Computed values

Rb2HfBr4I2 (C2/m), -1.2% uniaxial strain along [010] by HISS => computed energy gap 4.34 eV
CdHg₄SSe₄ (I4̄m2) by HSE06 => computed energy gap 0.20 eV
LaOBr (P4/nmm) by PBEsol => computed energy gap 3.56 eV; vs observed: optical gap = 5.35 eV (powder, diffuse reflectance edge)
NbSTe (P3m1), cell parameters taken from VSTe by rVV10 => computed energy gap 0.00 eV
BaV₂O₆ (C2/m) by HSE06 => computed energy gap 4.60 eV
LuTaSe₄ (P2/c), -3% strain along [010], no Poisson relaxation by HSE06 => computed energy gap 1.17 eV
stannite Cu₂ZnSiTe₄ (I4̄2m) by HSE06 => computed energy gap 1.12 eV; vs observed: band gap = 1.47 eV (tetragonal)
TaMoSiC₃ (P3m1) by HSE06 => computed energy gap 0.00 eV
Nb₃N₅ (Cmcm) by r2SCAN => computed energy gap 1.11 eV
CaGaSi (Imma) by HSE06 => computed energy gap 0.00 eV; vs observed: CaGaSi (phase not stated): band gap = 0 eV (a metal, no gap)
LiIBr₂ (P6₃/mmc), under uniaxial strain of -2% in the [11̄00] direction by r2SCAN => computed energy gap 0.89 eV
AgPtCu (P4/nmm), cell parameters taken from CoPtCu by HSE06 => computed energy gap 0.00 eV
SrRu₂SiGe (I4mm) by HISS => computed energy gap 0.00 eV
GeC (P4₂/mnm) by DD-r2SCANH => computed energy gap 3.23 eV
Na₂LaBiS₄ (P2/m) by MS2 => computed energy gap 2.09 eV
KNa₂P (Pmmn), +0.75% (001) biaxial strain by HSE06 => computed energy gap 0.87 eV